Calculated properties

ordered Al$_{0.75}$Ga$_{0.25}$O (C2), -1% biaxial strain in the (001) plane | HSE06 | volume: 12.6 Å³/atom
C$_3$H$_5$N$_3$O$_8$ (Cmc2$_1$), at 8 GPa | r2SCAN+D3(BJ) | calculated band gap: 3.91 eV
Cr$_2$MoAg$_{12}$ (I4/m) | PET-OMat-S (machine-learned potential) | lowest optical phonon at the zone centre (negative if imaginary): 79.00 cm⁻¹
GaAlP2 (P3m1), +2% biaxial strain in the (0001) plane | LDA | hole mass (harmonic mean over directions): 0.286 m_e | energy relative to the unstrained cell: 9.636 meV/atom | mean in-plane stress, positive in tension: 3.802 GPa
C$_8$H$_8$ClNO$_6$ (P$\bar{1}$), at 4 GPa | r2SCAN+D3(BJ) | volume: 8.4 Å³/atom [observed: C8H8ClNO6 (P-1) at ambient pressure: volume = 10.37 Å³/atom (223 K, diffraction)]
Ba4Hf3O10 (I4/mmm) | PBEsol | bulk modulus: 147 GPa
Co$_3$PtCu (R3m), at 10 GPa | SevenNet-0 (machine-learned potential) | volume: 11.8 Å³/atom
ordered Al$_2$Sn$_{0.5}$Ge$_{0.5}$Te (I$\bar{4}$), +2.4% uniaxial strain along [110] | LMBJ | hole mass (harmonic mean over directions): 0.269 m_e
Cd$_3$Be$_2$Se$_5$ (Imm2) | r2SCAN | lattice constant a: 3.986 Å | lattice constant b: 20.10 Å | lattice constant c: 5.890 Å | density: 5.278 g/cm³ | mean distance to the nearest neighbour: 2.374 Å
MnBr2 (C2/m) | PBEsol+SOC | largest spin moment on one atom: 4.382 μB | largest orbital moment on one atom, in size: 0.013 μB [observed: MnBr2 (CdI2 type, P-3m1): ordered moment = 5 μB (for Mn)]
TiRu2MoN4 (P-3m1), at 6 GPa | LAK | density of states within about 0.2 eV of the Fermi level: 0.827 states/eV per atom
Ge$_2$C$_3$ (Imma) | rVV10 | density of states within about 0.2 eV of the Fermi level: 0.266 states/eV per atom
V2Sn3S2Se8 (P3m1) | TASK | density of states within about 0.4 eV of the Fermi level: 0.374 states/eV per atom | spin polarisation near the Fermi level: 75.07 % | largest spin moment on one atom: 1.823 μB
Co$_2$Ni$_3$Pt$_5$Cu$_6$ (P1), P1 order with 59% unlike pairs | HSE06 | magnetic moment: 0.53 μB/atom
Ti4Al3 (P6/mmm), +2% uniaxial strain along [11-20], other dimensions held | PBEsol | density of states within about 0.2 eV of the Fermi level: 0.607 states/eV per atom | energy relative to the unstrained cell: 5.051 meV/atom | uniaxial stress, positive in tension: 4.928 GPa
MnPtNi$_4$ (Cmmm) | r2SCAN | formation energy: -0.22 eV/atom
Mn2PdNiSb2 (R3m), +1% biaxial strain in the (0001) plane | PBEsol | lattice constant a: 4.252 Å | lattice constant c: 20.61 Å | density: 8.003 g/cm³ | mean distance to the nearest neighbour: 2.539 Å | shortest distance from Pd to its first shell of neighbours: 2.621 Å | longest distance from Pd to its first shell of neighbours: 2.666 Å
MgAu$_2$SnS$_4$ (P$\bar{4}$2m) | PBEsol | lowest optical phonon at the zone centre (negative if imaginary): -37.07 cm⁻¹
Cr$_2$SbTe$_6$ (P$\bar{3}$1m) | PBEsol | magnetic moment: 0.51 μB/atom
HfGeO4 (Pc) | PBEsol | density: 8.426 g/cm³ | mean distance to the nearest neighbour: 1.868 Å | lattice constant a: 4.835 Å | lattice constant b: 4.899 Å | lattice constant c: 5.277 Å | β of the conventional cell: 96.33 °
Ni$_5$Si (Cmmm), spins ferromagnetic | r2SCAN | lattice constant a: 3.514 Å | lattice constant b: 10.25 Å | lattice constant c: 3.483 Å | density: 8.513 g/cm³ | mean distance to the nearest neighbour: 2.422 Å
MgPb$_2$SeTe$_2$ (Immm) | HSE06 | electron effective mass: 0.24 m_e
InBiSb$_2$O$_8$ (I$\bar{4}$) | PBEsol | electron effective mass: 1.24 m_e
TiPt3Al5 (Imm2), +1% uniaxial strain along [100] | PET-OMAD-S (machine-learned potential) | volume: 17.4 Å³/atom
LuAu2 (P6/mmm) | r2SCAN | volume: 20.7 Å³/atom
Zr$_2$PdSi$_2$ (Immm), at 6 GPa | r2SCAN | density of states within about 0.2 eV of the Fermi level: 0.548 states/eV per atom
rhombohedral K2InAsI6 (R3, rhombohedral) | PET-OMAD-S (machine-learned potential) | shear modulus (Hill average): 6.06 GPa | Young's modulus (Hill average): 15.79 GPa | elastic constant C11: 21.95 GPa | elastic constant C12: 11.13 GPa | elastic constant C13: 9.66 GPa | elastic constant C33: 16.43 GPa
Nb$_2$MoS$_8$ (C2/m) | WC | density of states within about 0.4 eV of the Fermi level: 0.529 states/eV per atom
K$_2$NbRuO$_6$ (Fm$\bar{3}$m) | MACE-MPA-0 (machine-learned potential) | longitudinal speed of sound in a polycrystal: 7.464 km/s | transverse speed of sound in a polycrystal: 4.144 km/s | elastic Debye temperature: 587.6 K
Co$_3$Ni$_2$Cu (P4mm) | PBEsol | lattice constant a: 2.450 Å | lattice constant c: 10.52 Å | density: 9.404 g/cm³ | mean distance to the nearest neighbour: 2.426 Å
As$_2$Se$_3$ (arsenic triselenide) (C2/m), at 4.5 GPa | LDA | hole mass (harmonic mean over directions): 0.167 m_e
Sc$_2$BiS (R$\bar{3}$m) | LDA (remark: without LO-TO splitting) | highest zone-center phonon: 328 cm-1